palmierite-type Ba3Nb2O8 / r2SCAN / mean atomic volume 17.4 Å^3/atom [experimental value: volume = 17.29 Å³/atom (diffraction)]